{"formula": "GdIrPt3As6", "sg": "#15", "xc": "PBE+U", "net spin moment [Bohr magnetons per atom]": 0.6}
{"formula": "Fe3PdPtNi", "sg": "#156", "xc": "DFT (PBE)", "net spin moment [Bohr magnetons per atom]": 1.6}
{"formula": "VMoCl6", "sg": "#162", "case": "constrained to the VMoBr6 lattice", "xc": "rVV10", "net spin moment [Bohr magnetons per atom]": 0.5}
{"formula": "Mn6GaSnC2", "sg": "#123", "xc": "WC", "net spin moment [Bohr magnetons per atom]": 0.7}
{"formula": "CoPb", "sg": "#221", "xc": "DFT (r2SCAN)", "net spin moment [Bohr magnetons per atom]": 0.6}
{"formula": "β-FeB", "sg": "Pnma", "experiment": "saturation moment per atom 0.55 μB (beta-FeB type, 4 K, magnetometry)", "xc": "DFT (r2SCAN)", "net spin moment [Bohr magnetons per atom]": 1.0}
{"formula": "VTe2 (vanadium ditelluride)", "case": "two-dimensional crystal, constrained to the MoTe2 lattice", "xc": "RPBE", "net spin moment [Bohr magnetons per atom]": 0.3}
{"formula": "alpha-MnS", "sg": "Fm-3m", "case": "-1.2% biaxial strain in the (001) plane", "xc": "rev-vdW-DF2", "remark": "not the ground state", "net spin moment [Bohr magnetons per atom]": 2.1}
{"formula": "ordered W0.5Mo0.5CoAl2", "sg": "#25", "case": "+1% biaxial strain in (001), no Poisson relaxation", "xc": "vdW-DF-cx", "remark": "not the ground state", "net spin moment [Bohr magnetons per atom]": 0.1}
{"formula": "MnAgAl2", "sg": "#123", "case": "constrained to the MnNiAl2 lattice", "xc": "DFT (LDA)", "net spin moment [Bohr magnetons per atom]": 0.3}
{"formula": "Y3Co6Sb5", "sg": "#59", "xc": "DFT (PBE)", "net spin moment [Bohr magnetons per atom]": 0.3}
{"formula": "Ba2GeVS6", "sg": "#164", "xc": "DFT (r2SCAN)", "net spin moment [Bohr magnetons per atom]": 0.1}
{"formula": "LaOs3Pb2", "sg": "#191", "xc": "RPBE", "remark": "doubtful", "net spin moment [Bohr magnetons per atom]": 0.1}
{"formula": "Cr2PAs", "sg": "P-6m2", "xc": "PW91", "net spin moment [Bohr magnetons per atom]": 1.1}
{"formula": "FePt2Ni", "sg": "P4/mmm", "case": "at 1.5 GPa", "xc": "DFT (PBE)", "net spin moment [Bohr magnetons per atom]": 1.2}
{"formula": "K2NiS2O6", "sg": "R-3m", "xc": "PBE+U", "net spin moment [Bohr magnetons per atom]": 0.0}
{"formula": "RuMnO4", "sg": "#65", "xc": "DFT (r2SCAN)", "net spin moment [Bohr magnetons per atom]": 0.7}
{"formula": "Ti2RuIrO8", "sg": "Cmm2", "case": "-3% uniaxial strain along [010], other dimensions held", "xc": "DFT (PBE)", "net spin moment [Bohr magnetons per atom]": 0.0}
{"formula": "BaFe9Sn4", "sg": "I4/mcm", "xc": "DFT (PBE)", "net spin moment [Bohr magnetons per atom]": 1.4}
{"formula": "MoVSe4", "sg": "#187", "case": "constrained to the MoVS4 lattice", "xc": "PBE+D3(BJ)", "net spin moment [Bohr magnetons per atom]": 0.1}
{"formula": "ZrCr2N3", "sg": "#164", "xc": "optB86b-vdW", "net spin moment [Bohr magnetons per atom]": 0.8}
{"formula": "Cu2TlSe2O10", "sg": "#12", "xc": "DFT (r2SCAN)", "net spin moment [Bohr magnetons per atom]": 0.1}
{"formula": "Ca3FeN3", "sg": "#176", "xc": "revPBE", "net spin moment [Bohr magnetons per atom]": 0.0}
{"formula": "TaNb4VN6", "sg": "#123", "case": "P = 10 GPa", "xc": "DFT (PBEsol)", "net spin moment [Bohr magnetons per atom]": 0.1}
{"formula": "CsNaNiF4", "sg": "#107", "xc": "vdW-DF-cx", "net spin moment [Bohr magnetons per atom]": 0.3}
{"formula": "Co2NiAg", "sg": "#216", "case": "P = 10 GPa", "xc": "DFT (r2SCAN)", "net spin moment [Bohr magnetons per atom]": 1.1}
{"formula": "α-lithium ferrophosphate", "case": "-0.8% equibiaxial strain in (100)", "experiment": "unstrained LiFePO4 (orthorhombic olivine, Pnma): saturation moment per atom 0.6286 μB (single crystal, in a saturating field, 5 K, pulsed-field magnetization)", "xc": "DFT (PBE)", "remark": "not the ground state", "net spin moment [Bohr magnetons per atom]": 0.6}
{"formula": "K2VF6", "sg": "#63", "xc": "PBE+U", "net spin moment [Bohr magnetons per atom]": 0.1}
{"formula": "VHfCN", "sg": "#123", "case": "constrained to the TiHfCN lattice", "xc": "DFT (PBE)", "remark": "doubtful", "net spin moment [Bohr magnetons per atom]": 0.1}
{"formula": "TiV2NbO8", "sg": "#71", "xc": "optB88-vdW", "net spin moment [Bohr magnetons per atom]": 0.2}
{"formula": "CaMnSe2", "sg": "I41/amd", "xc": "BLYP", "net spin moment [Bohr magnetons per atom]": 0.0}
{"formula": "DyY", "sg": "#187", "case": "+0.8% uniaxial deformation along [0001]", "xc": "DFT (LDA)", "net spin moment [Bohr magnetons per atom]": 2.3}